Computed values

PET-OMat-S (machine-learned potential) run on rhombohedral In4GaPAs4 [R3m], (0001) in-plane biaxial strain of +3% (remark: without LO-TO splitting) finished: highest-frequency Γ mode without LO–TO splitting = 318 cm^-1
vdW-DF-cx run on cubic IrAu3 [Pm-3m] (remark: without LO-TO splitting) finished: highest-frequency Γ mode without LO–TO splitting = 182 cm^-1
rVV10 run on trigonal Cd3Ga3Te2SeI3 [P31m] (remark: without LO-TO splitting) finished: highest-frequency Γ mode without LO–TO splitting = 237 cm^-1
PBEsol run on Sc2AsO [R-3m] (remark: without LO-TO splitting) finished: highest-frequency Γ mode without LO–TO splitting = 346 cm^-1
r²SCAN run on tetragonal HfTiN2S [I4mm], +1% biaxial strain in (001), no Poisson relaxation (remark: without LO-TO splitting) finished: highest-frequency Γ mode without LO–TO splitting = 655 cm^-1
vdW-DF-cx run on monoclinic Ba2ReH7 [Cm] (remark: without LO-TO splitting) finished: highest-frequency Γ mode without LO–TO splitting = 2002 cm^-1
PBEsol run on NbPt [Pmma], +1.6% uniaxial strain along [001], other dimensions held (remark: without LO-TO splitting) finished: highest-frequency Γ mode without LO–TO splitting = 206 cm^-1
PBEsol run on monoclinic InAlSTe [Pm] (remark: without LO-TO splitting) finished: highest-frequency Γ mode without LO–TO splitting = 415 cm^-1
PBEsol run on calcium titanate-type MgAl2O4, +2.25% axial strain in the [100] direction (remark: without LO-TO splitting) finished: highest-frequency Γ mode without LO–TO splitting = 786 cm^-1; vs experimental value: unstrained MgAl2O4 (cubic spinel, Fd-3m): highest zone-centre phonon = 768 cm⁻¹ (single crystal, confocal Raman)
PBEsol run on tetragonal In5GaS8 [I-4], +2% uniaxial deformation along [110], cell otherwise fixed (remark: without LO-TO splitting) finished: highest-frequency Γ mode without LO–TO splitting = 318 cm^-1
PBEsol run on tetragonal ZnYPd2 [P4/mmm] (remark: without LO-TO splitting) finished: highest-frequency Γ mode without LO–TO splitting = 200 cm^-1
GFN1-xTB (tight binding) run on trigonal MoSi5C6 [P3m1] (remark: without LO-TO splitting) finished: highest-frequency Γ mode without LO–TO splitting = 787 cm^-1
EAM (force field) run on tetragonal Mg2ZrCu [P4/mmm] (remark: without LO-TO splitting) finished: highest-frequency Γ mode without LO–TO splitting = 311 cm^-1
r²SCAN run on tetragonal InAl4As4Sb [I-4m2], at the lattice parameters of GaAl4As4Sb (remark: without LO-TO splitting) finished: highest-frequency Γ mode without LO–TO splitting = 389 cm^-1
HSE06 run on cubic Laves phase NbCo2 (remark: without LO-TO splitting) finished: highest-frequency Γ mode without LO–TO splitting = 386 cm^-1
HSE06 run on MnNi5 [Cmmm] (remark: without LO-TO splitting) finished: highest-frequency Γ mode without LO–TO splitting = 276 cm^-1
PBEsol run on tetragonal PdNiGe [P4/nmm], (110) in-plane biaxial strain of -0.75% (remark: without LO-TO splitting) finished: highest-frequency Γ mode without LO–TO splitting = 308 cm^-1
HISS run on tetragonal Zr5Li [P4/mmm] (remark: without LO-TO splitting) finished: highest-frequency Γ mode without LO–TO splitting = 364 cm^-1
PBEsol run on monoclinic AgPbAlTe3 [Cm] (remark: without LO-TO splitting) finished: highest-frequency Γ mode without LO–TO splitting = 316 cm^-1
MACE-MPA-0 (machine-learned potential) run on orthorhombic Ti4N3 [Cmmm], -2.25% uniaxial deformation along [010], cell otherwise fixed (remark: without LO-TO splitting) finished: highest-frequency Γ mode without LO–TO splitting = 621 cm^-1
PBEsol run on rock-salt TiC [Fm-3m], +2% axial strain in the [111] direction (remark: without LO-TO splitting) finished: highest-frequency Γ mode without LO–TO splitting = 548 cm^-1
PBEsol run on tetragonal CsRbCd2P2 [P4mm], (001) in-plane biaxial strain of +1.6% (remark: without LO-TO splitting) finished: highest-frequency Γ mode without LO–TO splitting = 238 cm^-1
r²SCAN run on rhombohedral InVO2 [R-3m], strained +4.5% in shear between [0001] and [1-100] (remark: without LO-TO splitting) finished: highest-frequency Γ mode without LO–TO splitting = 500 cm^-1
PET-OMat-S (machine-learned potential) run on In5N4P [R3m], -2.25% uniaxial strain along [0001], other dimensions held (remark: without LO-TO splitting) finished: highest-frequency Γ mode without LO–TO splitting = 551 cm^-1